Calculated properties

| formula | method | remark | net spin moment [μ_B/atom] | experiment |
|---|---|---|---|---|
| tetragonal Heusler FeRh2Sn | HSE06 | not the ground state | 0.00 | saturation moment per atom 0.925 μB |